DFT results

Hf3FeCu (space group Fmmm, no. 69) by PET-OMat-S (machine-learned potential) (remark: without LO-TO splitting) => top optical phonon 282 cm-1
UPb (space group P4/mmm, no. 123) by PET-OMat-S (machine-learned potential) (remark: doubtful: it relaxed to a cell whose proportions differ from the given one's by over 8%; without LO-TO splitting) => top optical phonon 119 cm-1
CsBe2I5 (space group C2, no. 5) by GAM (remark: without LO-TO splitting) => top optical phonon 457 cm-1
TlSiP (space group R3m, no. 160) by PET-OMat-S (machine-learned potential) (remark: without LO-TO splitting) => top optical phonon 442 cm-1
La2FeHgO6 (space group R-3, no. 148) by PET-OMat-S (machine-learned potential) (remark: without LO-TO splitting) => top optical phonon 508 cm-1
NbMoW2Ru4Co8 (space group I4mm) by SevenNet-l3i5 (machine-learned potential) (remark: without LO-TO splitting) => top optical phonon 269 cm-1
phenanthrene (C14H10), at 3 GPa by r2SCAN+D3(BJ) (remark: without LO-TO splitting) => top optical phonon 3251 cm-1; vs measured: C14H10 (P21) at ambient pressure: highest zone-centre phonon = 3088 cm⁻¹ (295 K, Raman scattering)
Zr6FeBi2 (space group P-62m, no. 189) by SevenNet-0 (machine-learned potential) (remark: without LO-TO splitting) => top optical phonon 177 cm-1
C4H12I2CuN20 (space group P4nc, no. 104) by HSE06+D3(BJ) (remark: without LO-TO splitting) => top optical phonon 3624 cm-1
TaCoIrNi (space group Pmmm, no. 47) by PET-OMat-S (machine-learned potential) (remark: without LO-TO splitting) => top optical phonon 242 cm-1
Zr3Pd2Ni2Bi2P2 (space group Pm, no. 6) by PET-OMat-S (machine-learned potential) (remark: without LO-TO splitting) => top optical phonon 353 cm-1
Ga4Bi3Sb (space group I4mm) by GGA-PBEsol (remark: without LO-TO splitting) => top optical phonon 160 cm-1
indium bismuthide (InBi) (space group P4/nmm, no. 129), +4.5% biaxial strain parallel to (100), zero out-of-plane strain by MACE-MPA-0 (machine-learned potential) (remark: without LO-TO splitting) => top optical phonon 111 cm-1
Y2Pt5Si2 (space group P4/mmm) by HSE06 hybrid DFT (remark: without LO-TO splitting) => top optical phonon 445 cm-1
CrTe2F (space group R-3m, no. 166) by PET-OMat-S (machine-learned potential) (remark: without LO-TO splitting) => top optical phonon 222 cm-1
SrAg2Te2 (space group I4/mmm) by rev-vdW-DF2 (remark: without LO-TO splitting) => top optical phonon 128 cm-1
InAl3P2Sb2 (space group Cmm2, no. 35) by SG4 (remark: without LO-TO splitting) => top optical phonon 382 cm-1
Mg2ZnHg3O6 (space group C2/m, no. 12) by r2SCAN meta-GGA (remark: without LO-TO splitting) => top optical phonon 674 cm-1
BAl2Sb2As (space group P3m1, no. 156) by GGA-PBEsol (remark: without LO-TO splitting) => top optical phonon 540 cm-1
WTi2Si2C5 (space group R3m, no. 160) by PET-OMAD-S (machine-learned potential) (remark: without LO-TO splitting) => top optical phonon 790 cm-1
TiVInC (space group P63mc, no. 186) by HSE06 hybrid DFT (remark: without LO-TO splitting) => top optical phonon 675 cm-1
Sr3ZnO4 (space group Pm-3m, no. 221) by rigid-ion Morse (force field) (remark: without LO-TO splitting) => top optical phonon 485 cm-1
SBr3 (space group Cm, no. 8) by PET-OMAD-S+D3(BJ) (machine-learned potential) (remark: without LO-TO splitting) => top optical phonon 349 cm-1
RbNbS3 (space group Amm2, no. 38) by PET-OMAD-S (machine-learned potential) (remark: without LO-TO splitting) => top optical phonon 406 cm-1